{"compound": "Sc3Ni8Rh", "space_group": "R3m", "method": "r²SCAN", "mean atomic volume [Å^3/atom]": 13.0}
{"compound": "Tl4Sc3NpTe8", "space_group": "R-3m", "method": "r²SCAN+rVV10", "mean atomic volume [Å^3/atom]": 32.3}
{"compound": "Zn2FeWO6", "space_group": "P2_1/c", "method": "r²SCAN+U", "mean atomic volume [Å^3/atom]": 10.6}
{"compound": "C18H16Cl2N2O2", "space_group": "P-1", "method": "r²SCAN+rVV10", "mean atomic volume [Å^3/atom]": 9.9}
{"compound": "PtAu2Zn8", "space_group": "C2/m", "method": "r²SCAN", "mean atomic volume [Å^3/atom]": 15.5}
{"compound": "Sr3Pd2O5", "space_group": "Immm", "method": "r²SCAN", "mean atomic volume [Å^3/atom]": 14.7}
{"compound": "BaAgW2O8", "space_group": "P-1", "method": "r²SCAN", "mean atomic volume [Å^3/atom]": 15.3}
{"compound": "Ta2NbV", "space_group": "P4/mmm", "method": "r²SCAN", "mean atomic volume [Å^3/atom]": 17.1}
{"compound": "Ti3WRu2", "space_group": "P4/mmm", "method": "r²SCAN", "mean atomic volume [Å^3/atom]": 14.9}
{"compound": "C7H6O2S5", "space_group": "P21", "method": "r²SCAN+rVV10", "mean atomic volume [Å^3/atom]": 12.5, "measured": "volume 13.07 Å³/atom (293 K, diffraction)"}
{"compound": "Cu2CmO4", "space_group": "I4_1/a", "method": "r²SCAN+U", "mean atomic volume [Å^3/atom]": 11.5}
{"compound": "Rb3Bi3ZrS8", "space_group": "R-3m", "method": "r²SCAN+rVV10", "mean atomic volume [Å^3/atom]": 29.1}
{"compound": "K3Sm2HoTe6", "space_group": "C2/m", "method": "r²SCAN+rVV10", "mean atomic volume [Å^3/atom]": 35.5}
{"compound": "LiNi2AtO6", "space_group": "R3", "method": "r²SCAN+U", "mean atomic volume [Å^3/atom]": 11.0}
{"compound": "NaTi4O8", "space_group": "P-1", "method": "r²SCAN+U", "mean atomic volume [Å^3/atom]": 11.3}
{"compound": "Rb4La3CeSe8", "space_group": "R-3m", "method": "r²SCAN+rVV10", "mean atomic volume [Å^3/atom]": 33.5}
{"compound": "Co7Sn8", "space_group": "P2/m", "method": "r²SCAN", "mean atomic volume [Å^3/atom]": 17.1}
{"compound": "Y4Si3S12", "space_group": "P2_1/c", "method": "r²SCAN", "mean atomic volume [Å^3/atom]": 23.1}
{"compound": "SrPb2NpO6", "space_group": "R3", "method": "r²SCAN", "mean atomic volume [Å^3/atom]": 16.7}
{"compound": "Sr6PdAu3", "space_group": "P2_1/m", "method": "r²SCAN", "mean atomic volume [Å^3/atom]": 34.4}
{"compound": "YNbON2", "space_group": "P1", "method": "r²SCAN", "mean atomic volume [Å^3/atom]": 12.4}
{"compound": "Y8In", "space_group": "I4/mmm", "method": "r²SCAN", "mean atomic volume [Å^3/atom]": 31.9}
{"compound": "PrGdH2Br4", "space_group": "P-6m2", "method": "r²SCAN+rVV10", "mean atomic volume [Å^3/atom]": 23.6}
{"compound": "SbAs3", "space_group": "Pmm2", "method": "r²SCAN", "mean atomic volume [Å^3/atom]": 24.4}